According to HSE06+D3, α-CO (at 0.5 GPa) has a density ρ of 1.167 g/cm3, a mean nearest-neighbor separation of 1.131 Å, a shortest O–X distance (X in the first shell) of 1.131 Å and a maximum first-shell bond length around oxygen of 1.131 Å. As measured, CO (solid, P213) at ambient pressure has a density of 1.05 g/cm³ (corrected to 0 K).

According to GGA-PBEsol, Ag₂SnCl₆ (space group R3̄) has an elastic modulus C33 of 3.16 GPa, an elastic modulus C44 of 0.98 GPa and a ν (Hill average) of 0.297.

According to r2SCAN meta-GGA, MgSO₄ (space group Pmn2₁) (remark: without LO-TO splitting) has a top zone-centre optical mode of 1204 1/cm. In the lab, MgSO4 (Pnma) shows a highest zone-centre phonon of 1256 cm⁻¹ (powder, Raman spectroscopy).

At the HISS level, SrSiAsP (space group I212121) shows a cell volume per atom of 24 A^3/atom.

According to GGA-PBEsol, Sr2Mg2SiGe (space group P4mm) has a D(E) averaged from about 0.2 eV below to about 0.2 eV above E_F of 0.106 states/eV per atom.

According to r2SCAN meta-GGA, Co₂GeS₄ (space group I4̄2m) has an incompressibility of 46 GPa.

According to DFT-LDA, Mg2TeSe (space group P-4m2) has a cell volume per atom of 29 A^3/atom.

At the PET-OMat-S (machine-learned potential) level, TiCuAl₂ (space group I4̄m2) shows a cell volume per atom of 15 A^3/atom.